C8H6Cd2I4N4 (P21/c): theory against experiment

Volume. Calculations give 16.24 Å³/atom with r²SCAN+rVV10. Measurements give 16.58 Å³/atom (223 K, diffraction).